Simulation summary

According to GGA-PBEsol, c-boron phosphide has a lattice thermal conductivity at room temperature, averaged over x, y and z of 512.7 W/m-K and a mean κ_lat of the monoisotopic crystal at room temperature of 573.4 W/m-K. When it is measured, the thermal conductivity is 350 W/(m K) (300 K).
According to PET-OMAD-S (machine-learned potential), Ca3NSb [Pm-3m] (-3% (111) biaxial strain) has a lattice thermal conductivity at room temperature, averaged over x, y and z of 6.626 W/m-K, an in-plane (⊥ c) lattice thermal conductivity at room temperature of 6.904 W/m-K, a κL,c(300 K) of 6.069 W/m-K and a mean κ_lat of the monoisotopic crystal at room temperature of 6.740 W/m-K.
According to PET-OMat-S (machine-learned potential), Li8SeS3 [Pm-3m] has a lattice thermal conductivity at room temperature, averaged over x, y and z of 6.294 W/m-K and a mean κ_lat of the monoisotopic crystal at room temperature of 6.555 W/m-K.
At the PET-OMAD-S (machine-learned potential) level, magnesium aluminate spinel shows a lattice thermal conductivity at room temperature, averaged over x, y and z of 30.62 W/m-K and a mean κ_lat of the monoisotopic crystal at room temperature of 31.02 W/m-K. Measurements on it find a thermal conductivity of 15 W/(m K) (ceramic).
At the PET-OMAD-S (machine-learned potential) level, diamond (carbon) (+1.6% (001) biaxial strain) shows a lattice thermal conductivity at room temperature, averaged over x, y and z of 1803 W/m-K, an in-plane (⊥ c) lattice thermal conductivity at room temperature of 1813 W/m-K, a κL,c(300 K) of 1783 W/m-K and a mean κ_lat of the monoisotopic crystal at room temperature of 2438 W/m-K. Experimentally, unstrained C (diamond, Fd-3m) has a thermal conductivity of 2000 W/(m K) (type I) and a thermal conductivity of 2000 W/(m K) (293 K).
According to PET-OMat-S+D3(BJ) (machine-learned potential), Al2PAs [P3m1] (+2.4% (11-20) biaxial strain) has a lattice thermal conductivity at room temperature, averaged over x, y and z of 45.32 W/m-K, an in-plane (⊥ c) lattice thermal conductivity at room temperature of 50.11 W/m-K, a κL,c(300 K) of 35.74 W/m-K and a mean κ_lat of the monoisotopic crystal at room temperature of 45.32 W/m-K.
At the PET-OMAD-S+D3(BJ) (machine-learned potential) level, zinc-blende gallium arsenide shows a lattice thermal conductivity at room temperature, averaged over x, y and z of 34.59 W/m-K and a mean κ_lat of the monoisotopic crystal at room temperature of 35.28 W/m-K. In experiments on GaAs (F-43m), the thermal conductivity is 0.45 W/(cm K) (zincblende).
According to PET-MAD-S 1.6 (machine-learned potential), B1 barium selenide (uniaxial strain ε = -0.5% along [110]) has a lattice thermal conductivity at room temperature, averaged over x, y and z of 9.136 W/m-K and a mean κ_lat of the monoisotopic crystal at room temperature of 9.393 W/m-K.
At the PET-OMat-S (machine-learned potential) level, cubic perovskite cesium calcium fluoride [Pm-3m] (at 6 GPa) shows a lattice thermal conductivity at room temperature, averaged over x, y and z of 3.086 W/m-K and a mean κ_lat of the monoisotopic crystal at room temperature of 3.099 W/m-K.
According to PET-MAD-S 1.6 (machine-learned potential), CaCd2As2 [P-3m1] has a lattice thermal conductivity at room temperature, averaged over x, y and z of 2.426 W/m-K, an in-plane (⊥ c) lattice thermal conductivity at room temperature of 2.545 W/m-K, a κL,c(300 K) of 2.190 W/m-K and a mean κ_lat of the monoisotopic crystal at room temperature of 2.440 W/m-K.
According to PET-OMAD-S+D3(BJ) (machine-learned potential), LiZnN (lithium zinc nitride) [F-43m] (-1.5% (111) biaxial strain) has a lattice thermal conductivity at room temperature, averaged over x, y and z of 19.96 W/m-K, an in-plane (⊥ c) lattice thermal conductivity at room temperature of 20.79 W/m-K, a κL,c(300 K) of 18.31 W/m-K and a mean κ_lat of the monoisotopic crystal at room temperature of 24.26 W/m-K.
At the PET-OMAD-S+D3(BJ) (machine-learned potential) level, InGaAlP3 [P3m1] (+0.8% uniaxial strain along [0001]) shows a lattice thermal conductivity at room temperature, averaged over x, y and z of 30.64 W/m-K, an in-plane (⊥ c) lattice thermal conductivity at room temperature of 34.80 W/m-K, a κL,c(300 K) of 22.34 W/m-K and a mean κ_lat of the monoisotopic crystal at room temperature of 31.14 W/m-K.
According to PET-MAD-S 1.6 (machine-learned potential), stishovite (SiO2) [P42/mnm] (-1% uniaxial strain along [110]) has a lattice thermal conductivity at room temperature, averaged over x, y and z of 81.70 W/m-K, an in-plane (⊥ c) lattice thermal conductivity at room temperature of 66.98 W/m-K, a κL,c(300 K) of 111.1 W/m-K and a mean κ_lat of the monoisotopic crystal at room temperature of 83.49 W/m-K. Experiment gives unstrained SiO2 (P42/mnm) a thermal conductivity of 80 W/(m K) (single crystal, 295 K, time-domain thermoreflectance).
At the PET-OMAD-S (machine-learned potential) level, LiBaAs [P-6m2] (at 1.5 GPa) shows a lattice thermal conductivity at room temperature, averaged over x, y and z of 3.240 W/m-K, an in-plane (⊥ c) lattice thermal conductivity at room temperature of 3.172 W/m-K, a κL,c(300 K) of 3.377 W/m-K and a mean κ_lat of the monoisotopic crystal at room temperature of 3.264 W/m-K.
According to PET-OMat-S (machine-learned potential), B6As [R-3m] has a lattice thermal conductivity at room temperature, averaged over x, y and z of 108.9 W/m-K, an in-plane (⊥ c) lattice thermal conductivity at room temperature of 114.8 W/m-K, a κL,c(300 K) of 97.02 W/m-K and a mean κ_lat of the monoisotopic crystal at room temperature of 116.7 W/m-K. Experimentally, it has a thermal conductivity of 1.2 W/(cm K) (rhombohedral), a thermal conductivity of 1.2 W/(cm K) (boron carbide type, rhombohedral, 300 K, crystal orientation not reported) and a thermal conductivity of 1.2 W/(cm K), or 120 W/(m K) (single crystal, 298 K).
At the PET-OMAD-S (machine-learned potential) level, 8H-SiC [P63mc] (started as P63mc (form 2)) (remark: doubtful: the k-mesh, or the interpolation on it, may be too coarse) shows a lattice thermal conductivity at room temperature, averaged over x, y and z of 347.3 W/m-K, a κL,c(300 K) of 250.9 W/m-K and a mean κ_lat of the monoisotopic crystal at room temperature of 392.1 W/m-K. As measured, SiC (6H, P63mc) has a thermal conductivity of 273 W/(m K) (single crystal, along c, 300 K, semi-insulating). As measured, SiC (phase not stated) has a thermal conductivity of 5 W/(cm K) (approximate value).
At the PET-OMat-S+D3(BJ) (machine-learned potential) level, half-Heusler lithium zinc arsenide (-2% (001) biaxial strain) shows a lattice thermal conductivity at room temperature, averaged over x, y and z of 9.878 W/m-K, an in-plane (⊥ c) lattice thermal conductivity at room temperature of 9.668 W/m-K, a κL,c(300 K) of 10.30 W/m-K and a mean κ_lat of the monoisotopic crystal at room temperature of 10.14 W/m-K.
At the GGA-PBEsol level, zinc-blende aluminum antimonide shows a lattice thermal conductivity at room temperature, averaged over x, y and z of 40.81 W/m-K and a mean κ_lat of the monoisotopic crystal at room temperature of 41.72 W/m-K. Measurements on AlSb (F-43m) find a thermal conductivity of 0.59 W/(cm K) (298 K).
According to GGA-PBEsol, AlInP2 [P-4m2] has a lattice thermal conductivity at room temperature, averaged over x, y and z of 32.80 W/m-K, an in-plane (⊥ c) lattice thermal conductivity at room temperature of 36.48 W/m-K, a κL,c(300 K) of 25.43 W/m-K and a mean κ_lat of the monoisotopic crystal at room temperature of 32.88 W/m-K.
According to PET-MAD-S 1.6+D3(BJ) (machine-learned potential), hafnon (hafnium silicate) has a lattice thermal conductivity at room temperature, averaged over x, y and z of 21.25 W/m-K, an in-plane (⊥ c) lattice thermal conductivity at room temperature of 18.86 W/m-K, a κL,c(300 K) of 26.01 W/m-K and a mean κ_lat of the monoisotopic crystal at room temperature of 21.42 W/m-K. Measurements on it find a thermal conductivity of 11 W/(m K) (polycrystal, 295 K) and a thermal conductivity of 13.3 W/(m K) (polycrystal, 97.6% dense, 303 K, laser flash and hot disk).
According to PET-OMAD-S (machine-learned potential), wurtzite zinc telluride [P6_3mc] (at 6 GPa) has a lattice thermal conductivity at room temperature, averaged over x, y and z of 12.56 W/m-K, an in-plane (⊥ c) lattice thermal conductivity at room temperature of 11.92 W/m-K, a κL,c(300 K) of 13.85 W/m-K and a mean κ_lat of the monoisotopic crystal at room temperature of 13.15 W/m-K. Experimentally, ZnTe (F-43m) at ambient pressure has a thermal conductivity of 18 W/(m K) (300 K) and a thermal conductivity of 0.18 W/(cm K) (300 K, lattice part).
At the PET-OMat-S (machine-learned potential) level, GaB3As4 [P-43m] shows a lattice thermal conductivity at room temperature, averaged over x, y and z of 60.46 W/m-K and a mean κ_lat of the monoisotopic crystal at room temperature of 63.49 W/m-K.
At the PET-OMAD-S (machine-learned potential) level, cubic barium fluoride [Fm-3m] shows a lattice thermal conductivity at room temperature, averaged over x, y and z of 5.498 W/m-K and a mean κ_lat of the monoisotopic crystal at room temperature of 5.509 W/m-K. When it is measured, the thermal conductivity is 11.7 W/(m K).
According to PET-OMAD-S+D3(BJ) (machine-learned potential), half-Heusler ScNiSb [F-43m] (+1.5% biaxial strain in the (001) plane) has a lattice thermal conductivity at room temperature, averaged over x, y and z of 13.63 W/m-K, an in-plane (⊥ c) lattice thermal conductivity at room temperature of 13.37 W/m-K, a κL,c(300 K) of 14.18 W/m-K and a mean κ_lat of the monoisotopic crystal at room temperature of 13.98 W/m-K. As measured, unstrained ScNiSb (F-43m) has a thermal conductivity of 8.1 W/(m K) (295 K, measured total).
According to PET-MAD-S 1.6 (machine-learned potential), rock-salt lithium fluoride (+1% (111) biaxial strain) has a lattice thermal conductivity at room temperature, averaged over x, y and z of 12.09 W/m-K, an in-plane (⊥ c) lattice thermal conductivity at room temperature of 11.87 W/m-K, a κL,c(300 K) of 12.53 W/m-K and a mean κ_lat of the monoisotopic crystal at room temperature of 12.16 W/m-K. Experimentally, LiF (Fm-3m) has a thermal conductivity of 10.4 W/(m K) (single crystal, 309 K, air grown). Experimentally, unstrained LiF (Fm-3m) has a thermal conductivity of 10 W/(m K) (273 K, isotopically pure 7Li) and a thermal conductivity of 11.3 W/(m K) (300 K).
At the PET-OMat-S (machine-learned potential) level, zinc-blende aluminum arsenide shows a lattice thermal conductivity at room temperature, averaged over x, y and z of 73.82 W/m-K and a mean κ_lat of the monoisotopic crystal at room temperature of 73.82 W/m-K. Measurements on it find a thermal conductivity of 84 W/(m K) (bulk, approximate value).
At the PET-OMAD-S+D3(BJ) (machine-learned potential) level, B2AsSb [P-4m2] shows a lattice thermal conductivity at room temperature, averaged over x, y and z of 188.7 W/m-K, an in-plane (⊥ c) lattice thermal conductivity at room temperature of 211.2 W/m-K, a κL,c(300 K) of 143.5 W/m-K and a mean κ_lat of the monoisotopic crystal at room temperature of 213.6 W/m-K.
At the PET-OMAD-S (machine-learned potential) level, epsilon-FeSi [P213] (at 4.5 GPa) shows a lattice thermal conductivity at room temperature, averaged over x, y and z of 17.57 W/m-K and a mean κ_lat of the monoisotopic crystal at room temperature of 17.82 W/m-K. Measurements on FeSi (P213) at ambient pressure find a thermal conductivity of 10 W/(m K) (298 K).
According to GGA-PBEsol, zinc-blende ZnSe [F-43m] (at 0.5 GPa) has a lattice thermal conductivity at room temperature, averaged over x, y and z of 20.34 W/m-K and a mean κ_lat of the monoisotopic crystal at room temperature of 21.40 W/m-K. When ZnSe (sphalerite, F-43m) at ambient pressure is measured, the thermal conductivity is 19 W/(m K).
According to PET-OMat-S (machine-learned potential), cubic rubidium sulfide (+1.2% (110) biaxial strain) has a lattice thermal conductivity at room temperature, averaged over x, y and z of 1.682 W/m-K and a mean κ_lat of the monoisotopic crystal at room temperature of 1.689 W/m-K.
At the PET-MAD-S 1.6 (machine-learned potential) level, zinc-blende ZnS [F-43m] shows a lattice thermal conductivity at room temperature, averaged over x, y and z of 46.06 W/m-K and a mean κ_lat of the monoisotopic crystal at room temperature of 53.53 W/m-K. In the lab, it shows a thermal conductivity of 26.4 W/(m K) (zincblende, 273 K, natural mineral).
At the PET-MAD-S 1.6 (machine-learned potential) level, cubic strontium fluoride [Fm-3m] shows a lattice thermal conductivity at room temperature, averaged over x, y and z of 8.932 W/m-K and a mean κ_lat of the monoisotopic crystal at room temperature of 8.945 W/m-K. When it is measured, the thermal conductivity is 9.035 W/(m K) (300 K).